Calculations on Hf3ZrPd4Ge4 in Pm (-0.5% (001) biaxial strain) with PBE0 yield an E_strained − E_unstrained of 0.807 meV per atom and a mean biaxial stress (tension positive) of -1.536 GPa.

Calculations on Rh6PdCu in C2/m (+0.75% (001) biaxial strain) with HSE06 yield a calculated E_gap of 0.00 eV.

Calculations on SrPdFeSb2 in F222 with PET-OMat-S (machine-learned potential) yield a volume of 23.5 Å3/atom.

With r²SCAN, we obtain for NaAlW2O8 in P-3m1 a median optical transition energy E_med of 8.674 eV.

With GLLB-SC, we obtain for HgZn5Te6 in P3m1 an electron band mass of 0.07 m_e.

Calculations on NiZr4N5 in I4/m with HSE06 yield an enthalpy of formation of -1.51 eV/atom.

With GGA-PBEsol, we obtain for corundum-type Mg4Ta2O9 (+0.75% (0001) biaxial strain) a volume of 10.9 Å3/atom. In the lab, unstrained Mg4Ta2O9 (P-3c1) shows a volume of 10.82 Å³/atom (diffraction).

Calculations on KSc2I6 in P-31m with PET-OMat-S (machine-learned potential) yield an enthalpy of formation of -1.39 eV/atom.

Calculations on Ca3NbAu4 in P4/mmm with GGA-PBEsol yield a c33 of 112.1 GPa, a c44 of 32.53 GPa and a VRH Poisson's ratio of 0.379.

Calculations on Ba2RuCoO6 in C2/m (in the Sr2RuCoO6 lattice) with r²SCAN yield a N(E) within ~0.2 eV of EF of 0.530 states/eV per atom, a DOS spin polarization near EF of 11.75 % and a maximum local spin moment of 2.979 μB.

With GGA-PBEsol, we obtain for Hg3Be2Se4Te in Imm2 an enthalpy of formation of -0.34 eV/atom.

Calculations on Pb4SSe3 in Cmmm with GGA-PBEsol (remark: doubtful: the gap is so narrow that the bands may be inverted) yield an electron band mass of 0.13 m_e.

With rev-vdW-DF2, we obtain for Ga4Al4TeSe7 in P3m1 (-0.75% (0001) biaxial strain) an electron band mass of 0.52 m_e.

Calculations on Mo2Se in P-3m1 with r2SCAN+rVV10 yield an enthalpy of formation of 0.23 eV/atom.

Calculations on MnFe8Pd3 in Pmmm with r²SCAN yield a minimum optical phonon frequency ω_min at the Γ point (imaginary modes negative) of 104.3 1/cm.

With r²SCAN, we obtain for Mg2NCl in R-3m a minimum optical phonon frequency ω_min at the Γ point (imaginary modes negative) of 93.01 1/cm.